First-principles data

AgCo4Ti5 (space group P4/mmm) by SevenNet-l3i5 (machine-learned potential) => volume 14.0 Å³ per atom
C7H8N4S (space group P2_1) by r2SCAN+D3(BJ) (remark: doubtful: the cell isn't fully relaxed) => volume 9.9 Å³ per atom [experiment: volume 10.49 Å³/atom (296 K, diffraction)]
C2N2 (space group Pbca), at 1 GPa by PET-OMat-S+D3(BJ) (machine-learned potential) => volume 15.7 Å³ per atom
GaLu2Si2 (space group Immm) by PBEsol => volume 18.5 Å³ per atom